| Compound | Symmetry | Case | measured | Theory | Remark | Result |
|---|---|---|---|---|---|---|
| rhombohedral titanium nickel silicide TiNi$_2$Si$_3$ | R3m | at 1.5 GPa | - | WC | - | average DOS within approximately ±0.2 eV of the Fermi level 0.270 states/eV per atom |
| C40 TiSi2 | P6222 | at 4.5 GPa | - | r2SCAN | - | average DOS within approximately ±0.2 eV of the Fermi level 0.359 states/eV per atom |
| hexagonal dicobalt boride | P6$_3$/mmc | - | Co2B (tetragonal CuAl2-type, I4/mcm): ordered moment = 0.8 μB (for Co) | LDA | - | average DOS within approximately ±0.2 eV of the Fermi level 1.042 states/eV per atom; degree of spin polarisation around E$_F$ -31.05 %; maximum spin magnetic moment on a single atom 0.527 μ_B |
| KScRu2O6 | P4/mmm | at 6 GPa | - | vdW-DF-cx | - | average DOS within approximately ±0.2 eV of the Fermi level 0.605 states/eV per atom |
| tetragonal calcium gold gallium germanide Ca$_2$Au$_4$GaGe$_3$ | P-4m2 | uniaxial [001] strain of +1% | - | LDA | - | average DOS within approximately ±0.2 eV of the Fermi level 0.410 states/eV per atom |
| cubic scandium indium nitride Sc$_6$In$_2$N | Fm-3m | (111)-plane biaxial strain: +3% | - | PBEsol | - | average DOS within approximately ±0.2 eV of the Fermi level 0.923 states/eV per atom; strain-induced change in total energy 19.24 meV/atom; ⟨σ$_∥$⟩ (tension positive) 5.008 GPa |
| VSeTe | P3m1 | - | - | HSE06 | - | average DOS within approximately ±0.2 eV of the Fermi level 0.381 states/eV per atom; degree of spin polarisation around E$_F$ 54.01 %; maximum spin magnetic moment on a single atom 1.762 μ_B |
| tetragonal HgPdLa$_2$Sb$_2$O$_2$ | P-4m2 | - | - | BLYP | - | average DOS within approximately ±0.2 eV of the Fermi level 0.337 states/eV per atom |
| trigonal vanadium oxide V$_6$O | P-31m | - | - | r2SCAN | - | average DOS within approximately ±0.2 eV of the Fermi level 1.352 states/eV per atom |
| rhombohedral InGa$_2$B$_2$Bi$_5$ | R3m | (0001)-plane biaxial strain: +2.4% | - | PBEsol | - | average DOS within approximately ±0.2 eV of the Fermi level 0.206 states/eV per atom; ⟨σ$_∥$⟩ (tension positive) 1.935 GPa |
| Hg2CuTi-type GaFeTi$_2$ | - | +2.4% strain along the [111] axis, no transverse cell relaxation | - | TM | - | average DOS within approximately ±0.2 eV of the Fermi level 1.697 states/eV per atom; average Fermi velocity 1.420 10⁵ m/s; strain-induced change in total energy 4.869 meV/atom; longitudinal stress in uniaxial tension (+) or compression (−) 4.662 GPa |
| orthorhombic Sc$_2$CoGa$_2$ intermetallic | Amm2 | - | - | PBEsol | - | average DOS within approximately ±0.2 eV of the Fermi level 0.690 states/eV per atom |
| TiCrAlC | P-3m1 | - | - | optB88-vdW | - | average DOS within approximately ±0.2 eV of the Fermi level 0.473 states/eV per atom |
| hexagonal zirconium thallium cadmium carbide Zr$_4$TlCdC$_2$ | P-6m2 | - | - | rSCAN | - | average DOS within approximately ±0.2 eV of the Fermi level 0.515 states/eV per atom |
| V3Cr3Sb2 | R32 | - | - | MS-PBEl | - | average DOS within approximately ±0.2 eV of the Fermi level 0.785 states/eV per atom |
| orthorhombic Fe$_2$Pt$_2$Ni$_3$ intermetallic | Cmmm | +1% strain along the [100] axis, no transverse cell relaxation | - | r2SCAN | - | average DOS within approximately ±0.2 eV of the Fermi level 0.727 states/eV per atom; degree of spin polarisation around E$_F$ -61.75 %; maximum spin magnetic moment on a single atom 2.931 μ_B |
| hexagonal Co$_4$Fe$_3$Pd intermetallic | P-6m2 | - | - | PBEsol | - | average DOS within approximately ±0.2 eV of the Fermi level 1.196 states/eV per atom; degree of spin polarisation around E$_F$ -67.30 %; maximum spin magnetic moment on a single atom 2.480 μ_B |
| NiAs-type niobium monosulfide | - | at 2.5 GPa | - | LDA (VWN) | - | average DOS within approximately ±0.2 eV of the Fermi level 0.676 states/eV per atom; average Fermi velocity 5.120 10⁵ m/s |
| tetragonal CoVAl intermetallic | I4mm | - | - | optB88-vdW | - | average DOS within approximately ±0.2 eV of the Fermi level 0.952 states/eV per atom; average Fermi velocity 2.028 10⁵ m/s |
| hexagonal zirconium monotelluride | P6$_3$/mmc | lattice parameters set to TiTe values | - | r2SCAN | - | average DOS within approximately ±0.2 eV of the Fermi level 0.461 states/eV per atom; average Fermi velocity 3.351 10⁵ m/s |
| cubic Rh$_7$Ag intermetallic | Fm-3m | - | - | LDA | - | average DOS within approximately ±0.2 eV of the Fermi level 1.537 states/eV per atom; isotropic shear modulus μ (Hill approximation) 138.4 GPa; Hill-averaged Young's modulus 358.2 GPa; C$_{11}$ 414.0 GPa; C$_{12}$ 228.8 GPa; C$_{44}$ 181.1 GPa |
| Ti2Se | P63/mmc | - | - | AM05 | - | average DOS within approximately ±0.2 eV of the Fermi level 0.593 states/eV per atom |
| trigonal Co$_7$Ni$_2$Cu intermetallic | P3m1 | - | - | MVS | - | average DOS within approximately ±0.2 eV of the Fermi level 0.778 states/eV per atom; degree of spin polarisation around E$_F$ -67.63 %; maximum spin magnetic moment on a single atom 1.885 μ_B |
| NaCl-type neptunium monophosphide | - | - | - | PBEsol | doubtful: the average over energy may be far from the value at the Fermi level itself, and can even change the other way | average DOS within approximately ±0.2 eV of the Fermi level 3.258 states/eV per atom |